Calculated properties

Compound & Symmetry & System & Method & Calculated bandgap [eV] & measured \\
\hline
In$_{3}$Ga$_{3}$Al$_{2}$P$_{8}$ & #156 & - & HSE06@PBE & 1.54 & - \\
ScZnInO4 & R3m & +3% biaxial strain in the (0001) plane, other dimensions held & r2SCANh & 2.91 & - \\
GeO & - & sheet & TPSS & 3.17 & - \\
ScInSi2O7 & C2 & - & HSEsol & 5.14 & - \\
MgZnW$_{2}$O$_{8}$ & #3 & +2.4% uniaxial deformation along [001] & HSE06@PBE & 4.96 & - \\
HfSiO$_{4}$ & #216 & -2.25% biaxial strain in (001), no Poisson relaxation & HSE06@PBE & 6.43 & unstrained HfSiO4 (amorphous): band gap = 6.0 eV \\
B$_{2}$NAs & #164 & lattice fixed to that of B$_{2}$NP & DFT-LDA & 0.00 & - \\
MoReS$_{4}$ & #187 & - & GGA-PBE & 0.00 & - \\
ferroelectric LiTaO$_{3}$ & - & - & HSE06@PBE & 5.59 & band gap = 4.53 eV (powder, diffuse reflectance) \\
Hf$_{4}$CN$_{3}$ & #12 & +3% biaxial strain in (001), no Poisson relaxation & optB88-vdW & 0.00 & - \\
ZrSSe & - & isolated sheet & HSE06 hybrid DFT & 1.32 & - \\
InAlSb$_{2}$ & #115 & +1.6% uniaxial deformation along [001] & PBE+D4 & 0.46 & - \\
SbVAs2F2 & P-6m2 & -1.5% biaxial strain in the (0001) plane & PBE+D3(BJ) & 0.00 & - \\
InGa$_{2}$As$_{3}$ & #8 & - & GGA-PBEsol & 0.00 & - \\
BaPbHf$_{2}$O$_{6}$ & #25 & - & SCAN & 4.02 & - \\
Zn$_{2}$InAl$_{3}$O$_{8}$ & #166 & under +3.6% shear between [1$\bar{1}$00] and [0001] & mBJ & 4.70 & - \\